Calculated properties

Q: What does r²SCAN give for PdCr3S6 [R-3]?
A: The formation energy is -0.81 eV per atom.

Task: estimate the r²SCAN result for Y₂Pt₄InGa₃ [P4̄m2].
Answer: formation energy -0.99 eV per atom

Q: What does r²SCAN+rVV10 give for CsLiTlSb [R3m]?
A: The formation energy is -0.50 eV per atom.

Task: estimate the r²SCAN result for MnPt₅Si [P4/mmm].
Answer: formation energy -0.63 eV per atom

Task: estimate the r²SCAN result for Er₃Si₃O₁₀F [P2₁/c].
Answer: formation energy -3.60 eV per atom

Q: What does r²SCAN give for MgAl2 [P63/mmc]?
A: The formation energy is -0.01 eV per atom.

Q: What does r²SCAN give for Nb₅Mn₄Fe [P4/mmm]?
A: The formation energy is 0.03 eV per atom.

Q: What does r²SCAN give for K₂Ca₂IrO₆ [C2/m]?
A: The formation energy is -1.99 eV per atom.

Task: estimate the r²SCAN+U result for Cu₂PdO₄ [C2/m].
Answer: formation energy -0.60 eV per atom

Task: estimate the r²SCAN result for MgPd₆As₂ [C2/m].
Answer: formation energy -0.43 eV per atom

Task: estimate the r²SCAN result for Mo₃S₃I [R3̄].
Answer: formation energy -0.73 eV per atom

Task: estimate the r²SCAN result for VMnPtGa [F4̄3m].
Answer: formation energy -0.59 eV per atom

Q: What does r²SCAN+U give for MnTaWO₆ [P4₂nm]?
A: The formation energy is -2.56 eV per atom.

Task: estimate the r²SCAN result for SrZn₂InGe [I4mm].
Answer: formation energy -0.39 eV per atom

Q: What does r²SCAN give for Cr2Ni6Ir [Fmmm]?
A: The formation energy is 0.01 eV per atom.

Q: What does r²SCAN give for Na₂Ti₆O₁₃ [C2/m]?
A: The formation energy is -3.16 eV per atom.
Experiment gives it a formation enthalpy of -6320 kJ/mol (powder, 298.15 K, hydrofluoric acid solution calorimetry).